At the PET-MAD-S 1.6 (machine-learned potential) level, tetragonal Al2SnSe in I-42d, tetragonal (+3% biaxial strain in the (110) plane) shows a volume of 28 Å³ per atom.
At the PBEsol level, cubic CoPdAs in F-43m, cubic shows a volume of 15 Å³ per atom.
At the LDA level, cubic Cs2O in Fm-3m, cubic shows a volume of 28 Å³ per atom. Experiment gives Cs2O (R-3m) a volume of 33.10 Å³/atom (diffraction).
According to CHGNet 0.3.0+D3(BJ) (machine-learned potential), orthorhombic perovskite LaGaO3 (-1.5% biaxial strain in the (001) plane) has a volume of 12 Å³ per atom. As measured, unstrained LaGaO3 (Pnma) has a volume of 11.78 Å³/atom (diffraction).
At the r²SCAN level, tetragonal TiNbSi in I4mm, tetragonal shows a volume of 16 Å³ per atom.
According to PBEsol, tetragonal ordered HgS0.5Te0.5 in P-4m2, tetragonal (+1% biaxial strain in the (001) plane) has a volume of 30 Å³ per atom.
At the r²SCAN level, orthorhombic TaPd2 in Immm, orthorhombic (-0.75% biaxial strain in the (100) plane) shows a volume of 15 Å³ per atom. Experiment gives unstrained TaPd2 (Immm) a volume of 15.36 Å³/atom (diffraction).
According to HSE06, orthorhombic Zr2PtPd in Amm2, orthorhombic has a volume of 19 Å³ per atom.
According to r²SCAN, orthorhombic ordered W0.5Mo0.5Ru in Pmmm, orthorhombic has a volume of 15 Å³ per atom.
According to rVV10, orthorhombic S in Cmcm, orthorhombic (at 4 GPa) has a volume of 21 Å³ per atom. Measurements on S (Fddd) at ambient pressure find a volume of 25.52 Å³/atom (diffraction).
At the r²SCAN level, NiCo2Pt in P4/mmm shows a volume of 12 Å³ per atom.
At the TM level, InGa2N3 in Imm2 (at 5 GPa) shows a volume of 12 Å³ per atom.
At the HSE06 level, tetragonal ScPtLi2 in P4/mmm, tetragonal (at 10 GPa) shows a volume of 15 Å³ per atom.
According to GAM, cubic HfPdAgAl in F-43m, cubic (at 5 GPa) has a volume of 17 Å³ per atom.
According to PET-MAD-S 1.6 (machine-learned potential), cubic HfPtSi in F-43m, cubic has a volume of 19 Å³ per atom. In the lab, HfPtSi (Pnma) shows a volume of 15.91 Å³/atom (diffraction).
At the r²SCAN level, monoclinic BeZn2STeSe in C2, monoclinic shows a volume of 22 Å³ per atom.